Task: estimate the hybrid DFT (HSE06) result for the (11-20) surface of SnCaTeO6 [No. 149] (5.3 Å thin film).
Answer: ionization potential 8.1 eV

Q: What does DFT (r2SCAN) give for BaIn4Bi2 [P42/mnm]?
A: The density of electronic states g(E) within roughly 0.4 eV on either side of the Fermi level is 0.445 states/eV per atom.

Task: estimate the DFT-PBEsol result for HgSnBi2 [R-3m].
Answer: elastic-constant Debye temperature TD 134.9 K

Q: What does DFT-PBEsol give for the C_N defect (next to 4 Hf and 1 N) in Hf2N2O [No. 12] (dopant: C, 8.33%)?
A: The total magnetic moment per cell is 0.999 μB and the highest spin moment of any atom is 0.211 μB.

Task: estimate the hybrid DFT (HSE06) result for Nb3B4 [Immm].
Answer: density of electronic states g(E) within roughly 0.4 eV on either side of the Fermi level 0.247 states/eV per atom

Q: What does r2SCAN+SOC give for the neutral In_Al defect (site 3 of 3) in Al3GaInSb5 [No. 44] (50-atom simulation cell, with respect to the elemental phases) (remark: doubtful: it includes the strain energy of another functional's geometry)?
A: The E_form is 0.1 eV.

Q: What does HSE06+D3 give for an isolated sheet of Mg2BrI3 [No. 6] (2 monolayers)?
A: The cleaving energy is 0.1 J/m^2.

Q: What does HSE06+D3 give for vanadium(III) chloride [No. 162]?
A: The highest spin moment of any atom is 1.887 μB.

Q: What does DFT-PBEsol give for the (1 1 0) surface of CoRuTiGe [No. 216] (6.3 Å thin film)?
A: The E_vac − EF is 4.5 eV.

Q: What does DFT (r2SCAN) give for the neutral Si_Nb defect in RuNb2Si2 [No. 12] (30 atoms/cell)?
A: The mean outward relaxation of the nearest neighbours around the defect is -0.007 angstrom and the max. displacement of host atoms is 0.173 angstrom.

Q: What does DFT-PBEsol give for the neutral Ir_Al defect in Al2RhIrFe2Ti2 [No. 115] (32-atom simulation cell, with respect to the elemental phases) (remark: doubtful)?
A: The E_form is 2.9 eV.

Q: What does GAM give for V substituting for Mo (site 1 of 4) in NbMo7 [P4/mmm] (1 in 28)?
A: The density of electronic states g(E) within roughly 0.4 eV on either side of the Fermi level is 0.521 states/eV per atom.

Q: What does DFT (r2SCAN) give for a neutral Te vacancy (site 2 of 2) in Y8GaSb3Te4 [R-3m] (32-atom cell)?
A: The mean outward relaxation of the nearest neighbours around the defect is -0.046 angstrom and the max. displacement of host atoms is 0.066 angstrom.

Q: What does hybrid DFT (HSE06) give for Al6Ga2Co [No. 189]?
A: The calculated energy gap is 0.0 eV.

Task: estimate the DFT (r2SCAN) result for the Hg_Ag defect (site 1 of 3) in Ag3CsF6 [No. 1] (1/9 substitution) (remark: doubtful: the cells may be in different spin or electronic states, so their differences needn't come from the stated change).
Answer: relative variation of the volume per atom 2.968 %

Task: estimate the DFT-PBEsol result for the (11-20) surface of NbTa2HfC4 [No. 160] (6.3 Å thin film).
Answer: surface energy 3.6 J/m^2

Task: estimate the DFT (LDA) result for the Cd_Sn defect in rutile tin dioxide (1/8 substitution) (remark: doubtful: the moment doesn't fit the electron count, so bands are partly filled on this k-mesh).
Answer: total magnetic moment per cell 1.267 μB and highest spin moment of any atom 0.127 μB

Task: estimate the hybrid DFT (HSE06) result for the Nb_Ta defect in C15 V2Ta [No. 227] (1/8 substitution).
Answer: substitutional energy 0.2 eV

Q: What does PET-OMat-S+D3(BJ) (machine-learned potential) give for LiAgCuPS4 [Aem2]?
A: The Voigt–Reuss–Hill shear modulus is 16.30 GPa, the Young's modulus E in the Hill approximation is 44.85 GPa, the highest Γ-point phonon frequency of the simulation cell is 521.1 cm-1, the Ag2CuPS4–Li2CuPS4 mixing energy (Aem2 endmembers as reference) is 5.580 meV atom⁻¹, the Poisson's ratio (Voigt–Reuss–Hill average) is 0.376 and the polycrystalline longitudinal sound velocity is 4.681 km s⁻¹.

Q: What does hybrid DFT (HSE06) give for the (1 0 0) surface of GaIn4As5 [No. 82] (19.0 Å thin film)?
A: The calculated smallest direct gap is 1.229 eV.
In the lab, In0.8Ga0.2As (alloy, zinc blende, F-43m) shows a band gap of 0.51 eV (film, 300 K, photoluminescence).

Q: What does hybrid DFT (HSE06) give for the neutral Ge_i defect in SnPt6Ba2Ge [No. 12] (30-atom simulation cell, with respect to the elemental phases) (remark: doubtful: it includes the strain energy of another functional's geometry)?
A: The E_form is 0.1 eV.

Task: estimate the hybrid DFT (HSE06) result for the Zr_La defect in HfLa2O5 [No. 63] (1/8 substitution).
Answer: a 4.132 angstrom, lattice constant b 11.88 angstrom, cell length c 11.06 angstrom, average of the 6 shortest interatomic distances from the doping site 2.158 angstrom and relative variation of the volume per atom -3.020 %

Task: estimate the SevenNet-l3i5 (machine-learned potential) result for La4SbN2 [No. 63].
Answer: Voigt–Reuss–Hill shear modulus 23.16 GPa, Young's modulus E in the Hill approximation 63.37 GPa and Poisson's ratio (Voigt–Reuss–Hill average) 0.368

Task: estimate the OFR2 result for CaSrSb2O2Se3 [No. 8] (remark: doubtful: the cell and its end members may not have kept one structure).
Answer: Ca2Sb2O2Se3–Sr2Sb2O2Se3 mixing energy (C2/m endmembers as reference) 3.101 meV atom⁻¹

Task: estimate the DFT-PBEsol result for ZrBi2SrO6 [No. 146] (remark: doubtful: the cell is unstable against strain in DFT).
Answer: elastic modulus C11 153.2 GPa, elastic modulus C12 122.9 GPa, elastic modulus C13 59.36 GPa, elastic modulus C33 100.5 GPa and elastic modulus C44 31.26 GPa

Q: What does DFT-PBEsol give for the Ta_Hf defect in HfY2O5 [No. 15] (1/4 substitution)?
A: The substitutional energy is 3.0 eV.

Q: What does vdW-DF3-opt2 give for the (110) surface of K3Sb2 [C2/c] (19.3 Å film)?
A: The density of electronic states g(E) within roughly 0.2 eV on either side of the Fermi level is 0.522 states/eV per atom.

Q: What does r2SCAN+D4 give for Sb substituting for Te (site 4 of 7) in Cd2Hg4ZnTe7 [Cm] (1 in 21)?
A: The substitutional energy is 1.6 eV.

Task: estimate the hybrid DFT (HSE06) result for Zn4SeSTe2 [No. 82].
Answer: average volume per atom 25 Å³ per atom

Q: What does DFT-PBEsol give for Sr2Sn [Pnma]?
A: The average volume per atom is 37 Å³ per atom.
In the lab, it shows a volume of 37.94 Å³/atom (diffraction).

Task: estimate the MS1 result for a neutral Mg-on-Co antisite in Mg2CoH5 [P4/nmm] (32-atom cell) (remark: doubtful).
Answer: total magnetic moment per cell 0.999 μB

Task: estimate the hybrid DFT (HSE06) result for the (1 0 1) surface of CuUSb2 [No. 129] (7.8 Å thin film).
Answer: density of electronic states g(E) within roughly 0.2 eV on either side of the Fermi level 0.308 states/eV per atom, spin polarization around the Fermi energy 6.86 % and highest spin moment of any atom 2.607 μB